When the (110) surface of B2 HfRu in Pm-3m (9.1 Å film) is calculated with GGA-PBE (remark: doubtful: it includes the strain energy of another functional's geometry), the surface energy per unit area is 2.33 J/m².
When the (0001) facet of ilmenite-type LiNbO₃ in R-3 (9.2 Å thick) is calculated with vdW-DF (remark: doubtful: it includes the strain energy of another functional's geometry), the surface energy per unit area is 0.51 J/m².
We ran revPBE on the (110) facet of zinc blende InP (12.5 Å thick) (remark: doubtful: it includes the strain energy of another functional's geometry) and found that its surface energy per unit area is 0.50 J/m². Experimentally, the (110) surface of InP (F-43m) has a surface energy of 0.86 J/m² (single crystal, (110) face, indentation bend fracture).
When the (001) surface of SrF2 in Pnma (3.7 Å film) is calculated with GGA-PBEsol, the surface energy per unit area is 0.39 J/m². Experimentally, SrF2 (fluorite, Fm-3m) has a surface energy of 0.356 J/m² (controlled cleavage).
We ran PET-OMat-S (machine-learned potential) on the (11-20) facet of Mg₃STe₂ in P-3m1 (4.0 Å thick) and found that its surface energy per unit area is 0.27 J/m².
We ran r²SCAN on the (110) facet of MnFePdNi in P4mm (3.8 Å thick) (remark: doubtful: it includes the strain energy of another functional's geometry) and found that its surface energy per unit area is 1.86 J/m².
We ran DFT-LDA on the (11-20) facet of Ge₂SiC in R3m (5.3 Å thick) and found that its surface energy per unit area is 0.90 J/m².
When the (11-20) surface of InGa4P3As2 in R3m (8.0 Å film) is calculated with MACE-MPA-0+D3(BJ) (machine-learned potential), the surface energy per unit area is 0.78 J/m².
We ran GGA-PBEsol on the (010) facet of SnSiO₄ in Cmmm (6.4 Å thick) and found that its surface energy per unit area is 1.07 J/m².
When the (110) surface of Mo in Im-3m (15.7 Å film) is calculated with CHGNet 0.3.0 (machine-learned potential), the surface energy per unit area is 1.93 J/m². In the lab, Mo (Im-3m) shows a mean surface energy of 3 J/m².
When the (110) facet of SrCaPCl in P4/mmm (6.1 Å thick) is calculated with PBEsol+D3(BJ) (remark: doubtful: it includes the strain energy of another functional's geometry), the surface energy per unit area is 0.55 J/m².
We ran PET-OMat-S (machine-learned potential) on the (111) facet of W₃Ag in Pm-3m (6.9 Å thick) and found that its surface energy per unit area is 2.33 J/m².
We ran GGA-PBEsol on the (0001) facet of Fe₃Sn in P6₃/mmc (8.5 Å thick) and found that its surface energy per unit area is 1.70 J/m².
When the (110) facet of MnFeNi₂ in Pmmm (4.2 Å thick) is calculated with MEAM (force field), the surface energy per unit area is 1.86 J/m².
When the (100) facet of monoclinic InGaO₃ (12.9 Å thick) is calculated with GGA-PBE, the surface energy per unit area is 0.40 J/m².
We ran r²SCAN on the (010) facet of Ca₂In in Pnma (5.3 Å thick) (remark: doubtful: it includes the strain energy of another functional's geometry) and found that its surface energy per unit area is 0.58 J/m².
We ran GGA-PBEsol on the (11-20) facet of Ga₄AlSb₅ in R3m (4.3 Å thick) and found that its surface energy per unit area is 0.47 J/m².
When the (100) facet of t-ZrO₂ (5.4 Å thick) is calculated with DFT-LDA (remark: doubtful: it includes the strain energy of another functional's geometry), the surface energy per unit area is 2.03 J/m². In experiments on ZrO2 (tetragonal, P42/nmc), the mean surface energy is 0.9 J/m² (nanostructure, surface enthalpy, nanocrystalline samples, area from XRD crystallite size, oxide melt solution calorimetry).
We ran DFT-LDA on the (010) facet of TiMoAl₆ in C2/m (7.6 Å thick) (remark: doubtful: it includes the strain energy of another functional's geometry) and found that its surface energy per unit area is 2.12 J/m².
We ran PET-OMAD-S (machine-learned potential) on the (001) facet of CsGaS₂-mC16 (8.3 Å thick) and found that its surface energy per unit area is 0.41 J/m².
We ran GGA-PBE on the (100) surface of Ag4TiS4 in I-42m (8.8 Å film) (remark: doubtful: it includes the strain energy of another functional's geometry) and found that its surface energy per unit area is 0.50 J/m².
We ran SevenNet-0 (machine-learned potential) on the (001) surface of moganite (SiO2) in C2/c (3.4 Å film) and found that its surface energy per unit area is 0.87 J/m². In experiments on SiO2 (amorphous), the mean surface energy is 0.26 J/m² (296 K, total surface energy, anhydrous, heat of solution).
We ran GGA-PBE on the (11-20) facet of TaAl in P-6m2 (8.8 Å thick) and found that its surface energy per unit area is 2.10 J/m².
We ran PET-OMAD-S (machine-learned potential) on the (100) facet of GaAl₂P₃ in I-4m2 (3.9 Å thick) and found that its surface energy per unit area is 0.81 J/m².